Computed values

With r2SCAN, we obtain for Rb₂Ga₂As₂O (space group No. 12) (on the lattice of Rb2In2As2O) a computed smallest direct gap of 0.793 eV. Calculations on spinel ZnGa₂O₄ (+1.5% biaxial strain in the (001) plane, other dimensions held) with HSE06 yield a computed smallest direct gap of 4.299 eV, an energy relative to the unstrained cell of 5.425 meV/atom and a mean in-plane stress, positive in tension of 5.824 GPa. With HSE06, we obtain for CdO (space group P63mc) a computed smallest direct gap of 1.039 eV. Measurements on CdO (Fm-3m) find a smallest direct gap of 2.28 eV (100 K, thermoreflectance). With DSH, we obtain for C₆H₁₆Al₂Cl₄N₂ (space group No. 2) (at 0.5 GPa) a computed smallest direct gap of 9.521 eV. Calculations on C10H18Br2N4O2Sn (space group P-1) with HSE12 yield a computed smallest direct gap of 5.283 eV. With r2SCAN+D4, we obtain for CClF₃ (space group No. 36) (at 1 GPa) a computed smallest direct gap of 7.490 eV. With HSE06, we obtain for KCdInCl₆ (space group No. 149) (on the lattice of RbCdInCl6) a computed smallest direct gap of 5.036 eV. Calculations on zircon-type ScVO4 (space group I41/amd) (+3% biaxial strain in the (001) plane) with AK13 yield a computed smallest direct gap of 3.257 eV. In the lab, unstrained ScVO4 (I41/amd) shows an optical gap of 3.49 eV (77 K, lowest band of the luminescence excitation spectrum). Calculations on LiYbTe₂ (space group No. 166) with HSE06 (remark: 4f levels left out) yield a computed smallest direct gap of 3.093 eV, a hole mass (harmonic mean over directions) of 0.357 m_e, a shear modulus (Hill average) of 21.80 GPa, a Young's modulus (Hill average) of 54.82 GPa, an elastic constant C11 of 76.93 GPa and an elastic constant C12 of 19.68 GPa. With evGW@r2SCAN, we obtain for Cd₂BiSbO₆ (space group No. 148) (on the lattice of Zn2BiSbO6) a computed smallest direct gap of 3.962 eV and a median energy of the optical transitions of 9.346 eV. Calculations on In₃GaTeSe₃ (space group No. 160) (-2.4% uniaxial strain along [11-20]) with HSE06+D3 yield a computed smallest direct gap of 0.817 eV, an energy relative to the unstrained cell of 3.570 meV/atom and a uniaxial stress, positive in tension of -2.127 GPa. Calculations on ZnS (space group No. 156) with GW (G0W0@r2SCAN) (remark: doubtful: the k-mesh, or the interpolation on it, may be too coarse) yield a computed smallest direct gap of 3.543 eV. In experiments on ZnS (F-43m), the band gap is 3.7 eV (295 K, optical transmission). With LDA (VWN), we obtain for LaFCl2 (space group P63/mmc) (+1.6% biaxial strain in the (0001) plane) a computed smallest direct gap of 3.940 eV. Calculations on In₅GaP₄Sb₂ (space group No. 25) (-0.8% biaxial strain in the (010) plane) with M06-HF yield a computed smallest direct gap of 5.067 eV. Calculations on Si₃Ge₅ (space group No. 160) (+3% biaxial strain in the (0001) plane, other dimensions held) with HSE06 yield a computed smallest direct gap of 0.692 eV, an energy relative to the unstrained cell of 23.95 meV/atom and a mean in-plane stress, positive in tension of 5.582 GPa. With HSE06, we obtain for MoOBr₄ (space group No. 79) a computed smallest direct gap of 1.231 eV. Calculations on tetragonal perovskite SrHfO₃ (+0.75% uniaxial strain along [110]) with r2SCAN0 yield a computed smallest direct gap of 6.792 eV. Experiment gives SrHfO3 (Pnma) a band gap of 6.1 eV (film, spectroscopic ellipsometry). With r2SCAN, we obtain for Cu₃NbSe₃Te (space group No. 160) a computed smallest direct gap of 1.833 eV. Calculations on Na₂H₁₁PO₈ (space group No. 31) with CAM-B3LYP yield a computed smallest direct gap of 10.39 eV. With HSE06, we obtain for Ga₆NP₅ (space group No. 156) (+1% biaxial strain in the (0001) plane) a computed smallest direct gap of 0.460 eV. Calculations on Y₂C₃N₆ (space group No. 167) (+3.6% biaxial strain in the (0001) plane, other dimensions held) with HSE06 yield a computed smallest direct gap of 5.213 eV, an energy relative to the unstrained cell of 16.34 meV/atom and a mean in-plane stress, positive in tension of 4.426 GPa. Calculations on Cu₂CdSiSe₂Te₂ (space group No. 5) (-3% uniaxial strain along [001], other dimensions held) with HSE06 yield a computed smallest direct gap of 1.484 eV, an energy relative to the unstrained cell of 6.268 meV/atom and a uniaxial stress, positive in tension of -2.563 GPa. Calculations on C40 CrSi2 (space group P6222) (+0.75% biaxial strain in the (0001) plane) with TASK yield a computed smallest direct gap of 0.804 eV. Measurements on unstrained CrSi2 (P6222) find a smallest direct gap of 0.67 eV (optical absorption). With HSE06, we obtain for rhombohedral BiAlO₃ (+1.2% uniaxial strain along [11-20]) a computed smallest direct gap of 4.103 eV, a hole mass (harmonic mean over directions) of 1.842 m_e, an energy relative to the unstrained cell of 0.895 meV/atom and a uniaxial stress, positive in tension of 2.358 GPa. Calculations on C14H10 (space group P21) (at 4 GPa) with r2SCANh yield a computed smallest direct gap of 3.192 eV. With GW (G0W0@PBE), we obtain for CsH (space group Fm-3m) (on the lattice of RbH) a computed smallest direct gap of 3.832 eV. With LDA, we obtain for 15R-SiC (-1.6% uniaxial strain along [1-100]) a computed smallest direct gap of 3.193 eV. Measurements on unstrained SiC (3C, F-43m) find a smallest direct gap of 6.0 eV (298 K). With GW (G0W0@r2SCAN), we obtain for RuGa₂ (space group No. 70) (+0.5% biaxial strain in the (001) plane) a computed smallest direct gap of 1.486 eV. Calculations on LaInHgS3 (space group Cmcm) with PBEsol yield a computed smallest direct gap of 0.898 eV. With r2SCAN+SOC, we obtain for MgCdSe₂ (space group No. 164) a computed smallest direct gap of 1.282 eV. Calculations on BaSrO4 (space group C2/m) with HSE06 yield a computed smallest direct gap of 4.844 eV and a median energy of the optical transitions of 11.76 eV. Calculations on Na3TeF (space group Pm-3m) (+1.5% biaxial strain in the (001) plane) with DSH yield a computed smallest direct gap of 4.004 eV.